* ordered Hf0.75Zr0.25N (space group Imm2): DFT (PBE) mean atomic volume 12 Å3/atom
* Pb3Si2C (space group I-4m2): DFT (LDA) mean atomic volume 25 Å3/atom
* ordered SrHf0.5Zr0.5O3 (space group C2/m): DFT (PBE) mean atomic volume 14 Å3/atom
* BiNbTa2Na4O12 (space group I4/mmm): MACE-MPA-0 (machine-learned potential) mean atomic volume 13 Å3/atom
* ordered InP0.5Sb0.5 (space group P3m1): DFT (r2SCAN) mean atomic volume 30 Å3/atom
* Pb3S2Se (space group Immm): PET-OMAD-S (machine-learned potential) mean atomic volume 27 Å3/atom
* Al3YN4 (space group Cmmm): SevenNet-l3i5 (machine-learned potential) mean atomic volume 10 Å3/atom
* Mo2AsP (space group Pmn21): DFT (PBEsol) mean atomic volume 15 Å3/atom
* Sc3AlN4 (space group C2/m): DFT (PBEsol) mean atomic volume 10 Å3/atom
* AgLi2Ge (space group Fm-3m): PET-OMat-S (machine-learned potential) mean atomic volume 15 Å3/atom; vs observed: AgLi2Ge (R-3m): volume = 15.20 Å³/atom (150 K, diffraction)
* ZnHfO3 (space group R3c): DFT (PBEsol) mean atomic volume 11 Å3/atom
* AlGa2YN4 (space group P3m1): DFT (PBEsol) mean atomic volume 13 Å3/atom